Simulation summary

In experiments on Bi2SrO6 (P-31m), the volume is 15.77 Å³/atom (diffraction). trigonal Bi2SrO6 (#162) was studied in r2SCAN+SOC, where its volume per atom equals 16.0 Å³/atom.
rhombohedral In3S2 (#166) (constrained to the Sc3S2 lattice) was studied in PBEsol, where its lowest optical phonon frequency at Γ (imaginary shown as negative) equals 95.63 cm⁻¹.
tetragonal Mg3BN3 (#123) (+1% (001) biaxial strain) was studied in TPSSh, where its calculated direct band gap equals 1.032 eV.
chalcopyrite BeGeN2 was studied in PET-OMAD-S (machine-learned potential), where its volume per atom equals 9.2 Å³/atom.
Within PBEsol, trigonal TlPbNaBr6 (#149) is found to have a B_0 of 15 GPa.
In experiments on unstrained V2O5 (Pmmn), the band gap is 2.1 eV. Within GW (G0W0 from r2SCAN), shcherbinaite (V2O5) (under uniaxial strain of +1.5% in the [010] direction) is found to have a calculated electronic band gap of 3.50 eV.
Within vdW-DF3-opt2, ScZrRhCu (F-43m) (+2.25% biaxial strain in the (001) plane) is found to have a volume per atom of 17.2 Å³/atom.
Within PBEsol, monoclinic La3SrBa2N3O3 (#8) (remark: doubtful: it relaxed to a cell whose proportions differ from the given one's by over 8%) is found to have a B_0 of 96 GPa.
triclinic ordered PbHf0.5Zr0.5O3 (#1) was studied in HISS, where its volume per atom equals 14.3 Å³/atom.
Within r2SCAN, TiNbMn4 (F-43m) (remark: doubtful) is found to have a magnetic moment per atom of 0.90 μ_B/atom.
monoclinic InB3N4 (#8) was studied in DD-RSH-CAM, where its calculated electronic band gap equals 2.12 eV.
trigonal Al2Ti6O (#164) was studied in MACE-MPA-0 (machine-learned potential) (remark: doubtful: the cell is unstable against strain in DFT), where its B_0 equals 155 GPa.
rhombohedral TlPF6 (#148) (constrained to the TlAsF6 lattice) was studied in DD-RSH-CAM, where its calculated direct band gap equals 9.927 eV.
CuHf2As3 (P-4m2) was studied in PBEsol, where its lowest optical phonon frequency at Γ (imaginary shown as negative) equals 60.96 cm⁻¹.
tetragonal SnAgY2 (#123) was studied in GAM (remark: doubtful: it relaxed to a cell whose proportions differ from the given one's by over 8%), where its calculated electronic band gap equals 0.00 eV.
Within PBEsol, trigonal PtSrTeO6 (#149) (-3% (0001) biaxial strain) is found to have an E(ε) − E(0) of 21.47 meV atom⁻¹ and a mean in-plane normal stress in the tension-positive convention of -8.178 GPa.